Crystal  Symmetry  Case  Theory  Remark  Calculated band-gap energy [eV]  measured
Sc2SeTe2  #160  -  GW (G0W0 from PBE)  -  1.33  -
Hf3SiO8  #47  -  DFT-r2SCAN  -  2.08  -
Nb3WO8  #10  -3% axial strain in the [010] direction  DFT-PBE  -  0.00  -
ZrTaCN  #156  -1.5% (0001) biaxial strain  DFT-PBE  -  0.00  -
SnGeSb4Te8  Cm  -  PBEsol0  doubtful: the step to a band edge, which was taken from another method's bands, may not hold here  1.08  -
WPt  #51  -1% (100) biaxial strain  DFT (LDA)  -  0.00  -
Sc3InN4  #47  sheared by +3% between the [100] and [010] axes  DFT-PBE  -  0.64  -
rock-salt potassium hydride  -  -  DFT-HSE06  -  4.46  -
Fe2CoNi  #38  -  DFT-PBE  -  0.00  -
Sr2NbZrO6  #123  at a pressure of 10 GPa  DFT-PBE  -  0.00  -
Cd3ZnS3Se  #160  -  PBEsol+U  -  1.11  -
YSc2In2N5  #160  -  DFT-r2SCAN  -  1.64  -
SnFe3Ge2  #187  ferromagnetic configuration  DFT-PBEsol  -  0.00  -
HfSnSe4  P-3m1  on the lattice of HfSnS4  r2SCAN+rVV10  doubtful: the gap is so narrow that the bands may be crossed or inverted  0.13  -
In2Al3P5  Imm2  -  HSE06@PBE  -  1.94  -
Ba2Ti2Se3Te3  #187  fixed Ba2Zr2Se3Te3 cell  DFT-r2SCAN  -  0.00  -
Mo6InS8 Chevrel phase  -  -2.25% (0001) biaxial strain  RPBE  -  0.00  -
Ba2SrZr3O9  P4/mmm  -  DFT-HSE06  -  4.67  -
TaWSe4  -  2D form  DFT-PBEsol  -  0.00  -
CdZnS2  #115  -4.5% (001) biaxial strain  DFT-PBEsol  -  1.15  -
Zr2SSe3  -  sheet  HSE06@PBE  -  1.64  -
3C-SiC  F-43m  +2.4% uniaxial strain along [001], other dimensions held  GW (G0W0 from PBE)  -  2.03  unstrained SiC (3C, F-43m): band gap = 2.23 eV (298 K, indirect)
CsPbI2Br  #123  at a pressure of 4 GPa  GW (G0W0 from PBE)  -  1.16  -
Bi4S3Te3  #71  -  revPBE+D3(BJ)  -  0.00  Bi2Te1.5S1.5 (alloy, R-3m): band gap = 0.2 eV (ARPES at 10-80 K)
Nb2CAs MAX phase  #194  -  LDA+SOC  -  0.00  band gap = 0 eV (MAX phase, a metal, no gap)
Hf3ZrO8  #115  -  HSE06@PBE  -  6.34  -
Pb3Ti2SnO9  P4/mmm  -  PBE0  -  3.65  -
ZnSnO3  C2/m  +4.5% uniaxial strain along [001]  DFT-PBE  -  0.71  ZnSnO3 (phase not stated): band gap = 3.5 eV (1e+20 carriers per cm³)
CoCu  P-6m2  -  WC  -  0.00  -
AlInNSb  Pmm2  -  HSEsol  -  0.00  -
Pb6SiO8  P63mc  -  DFT-PBE  -  2.34  -
MoSTe  -  2D form  HSE06@PBE  -  1.71  -